formula; space group; case; experiment; theory; remark; result
ZrTi2NbN4; R3m; (11-20) surface, 6.1 Å film; -; DFT (r2SCAN); doubtful: it includes the strain energy of another functional's geometry; specific surface energy 2.7 J/m2
tetragonal Hg2SnCdTe4; P4/mmm, #123; -; -; DFT (PBEsol); -; volume 28 Å3/atom
trigonal GaCaGeH; P3m1, #156; (11-20) facet, 6.2 Å film; -; DFT-LDA; -; IP 4.2 eV
GaSe; -; neutral Ga antisite on the Se site (GaSe) in a sheet, 36-atom cell; -; DFT (PBEsol); doubtful; vacuum work function 4.9 eV
Pt3Te2Se4; -; isolated sheet; -; DFT (PBEsol); -; enthalpy of formation -0.3 eV/atom
MgCd2Se3; P21; Cu substituting for Mg, 1 in 4; -; DFT (r2SCAN); -; "cell length a 4.304 Å; b 6.966 Å; cell parameter along the c axis 11.19 Å; average nearest-neighbor distance at the 4-coordinate dopant site 2.433 Å; relative change in volume per atom -1.952 %"
W2MoReS8; Pm; sheet, 1 layer; -; PBE+D3(BJ); -; enthalpy of formation -0.7 eV/atom
monoclinic ReMoSe4; Cm, #8; isolated sheet, 1 layer; -; PBE+D3(BJ); -; "mean NN distance 2.518 Å; thickness between the outermost atoms 3.621 Å; cell length a 3.204 Å; b 5.714 Å"
chalcopyrite ZnGeP2; -; (110) facet, 7.8 Å film; -; r2SCAN+D3(BJ); doubtful: it includes the strain energy of another functional's geometry; specific surface energy 1.0 J/m2
triclinic ZnMg3Si4N8; P1, #1; -; -; DFT (PBEsol); -; enthalpy of formation -1.2 eV/atom
Ge3C; P-4m2; (100) surface, 16.3 Å film; -; DFT (PBE); doubtful: it includes the strain energy of another functional's geometry; specific surface energy 0.4 J/m2
tetragonal Au3Pd; I4/mmm, #139; (100) facet, 6.1 Å film; -; EAM (force field); -; specific surface energy 1.2 J/m2
hexagonal OsMo; P-6m2, #187; (11-20) facet, 5.5 Å film; -; DFT (PBEsol); -; "mean NN distance 2.561 Å; distance between the top and bottom atomic planes of the slab 3.921 Å; closest atom–atom distance 2.549 Å"
In5P2Sb3; Imm2; (100) surface, 4.4 Å film; -; DFT-LDA; -; IP 5.2 eV
rhombohedral VZrC2; R-3m, #166; (11-20) facet, 7.8 Å film; -; MACE-MPA-0 (machine-learned potential); -; specific surface energy 2.5 J/m2
monoclinic Ta2YLuO8; C2, #5; N atom occupying an O lattice site (NO) (site 1 of 4), 6.25% N; -; DFT (r2SCAN); -; "cell length a 6.950 Å; b 10.93 Å; cell parameter along the c axis 5.027 Å; mean distance between the dopant and the closest atom 1.993 Å; relative change in volume per atom 0.732 %"
rhombohedral Nb2LiNaO6; R3, #146; neutral Li monovacancy (VLi), 40-atom cell; -; DFT (PBEsol); -; "net spin magnetisation per cell 0.969 μB; maximum spin magnetic moment on a single atom 0.070 μB"
Sn3Te4Se2; -; isolated sheet; -; DFT (PBE); -; IP 5.4 eV
stannite SnCdCu2Se4; I-42m, #121; neutral Se antisite on the Cu site (SeCu), 32-atom cell; -; DFT (PBEsol); -; "average outward relaxation of the first-neighbor shell around the defect 0.280 Å; largest displacement of a host atom 1.453 Å"
rhombohedral ordered In0.5Al1.5O3; R3, #146; N atom occupying an O lattice site (NO) (4-fold site), 4.17% N; -; DFT (PBE); -; "net spin magnetisation per cell 1 μB; maximum spin magnetic moment on a single atom 0.498 μB"
trigonal VMoW2S8; P3m1, #156; -; -; PBE+D3(BJ); -; "electronic density of states near the Fermi level (within about 0.4 eV) 0.157 states/eV per atom; spin polarization near the Fermi level -22.49 %; maximum spin magnetic moment on a single atom 0.727 μB"
hexagonal MoMnN2; P6_3/mmc, #194; -; -; DFT-LDA; -; "cell length a 2.799 Å; cell parameter along the c axis 10.38 Å; calculated density 8.440 g/cm^3; mean NN distance 2.052 Å; closest atom–atom distance 2.031 Å"
hexagonal Au5Sr; P6/mmm, #191; neutral Au monovacancy (VAu) (6-fold site), 36-atom cell, Au-rich; -; SevenNet-0 (machine-learned potential); -; ΔEf 0.3 eV
GeSb2Te4; R3m; -; -; rev-vdW-DF2; -; volume 31 Å3/atom
ZrSb; -; (001) film, about 8 Å thick, with Pb for the outermost Sb; -; DFT (PBE); -; electronic density of states near the Fermi level (within about 0.2 eV) 0.841 states/eV per atom
D024 Pd3Hf; -; neutral Hf monovacancy (VHf) (site 1 of 2), 32-atom cell, Hf-rich; -; DFT (r2SCAN); -; ΔEf 4.6 eV
cubic In; Fm-3m, #225; (001) facet, 12.0 Å film; In (phase not stated): mean surface energy = 0.674 J/m² (high temperature, printed temperature unit doubtful); DFT (PBE); -; specific surface energy 0.3 J/m2
rosiaite-type SrSb2O6; -; neutral Sb self-interstitial (Sb_i), 27-atom cell; -; DFT (r2SCAN); doubtful; "net spin magnetisation per cell 0.093 μB; maximum spin magnetic moment on a single atom 0.007 μB"
orthorhombic GeS; -; isolated sheet, 1 layer; GeS (orthorhombic layered, Pnma): ionisation energy = 5.74 eV (XPS); DFT-LDA; -; IP 5.1 eV
B1 PbS; -; (110) facet, 8.3 Å film; PbS (Fm-3m): electron affinity = 4.6 eV (300 K); HSE06@PBE; -; conduction band minimum below the vacuum level 3.1 eV
tetragonal AuK2RbO; P4/mmm, #123; -; -; DFT (PBEsol); -; "calculated density 4.253 g/cm^3; mean NN distance 2.834 Å; cell length a 5.179 Å; cell parameter along the c axis 5.483 Å; average bond length from K to its 2 closest atoms 2.590 Å; average bond length from Rb to its 2 closest atoms 2.741 Å"
trigonal Sn4Cu3Au; P-3m1, #164; -; -; DFT (PBE); -; "cell length a 4.245 Å; cell parameter along the c axis 10.44 Å; calculated density 8.788 g/cm^3; mean NN distance 2.654 Å; closest atom–atom distance 2.513 Å"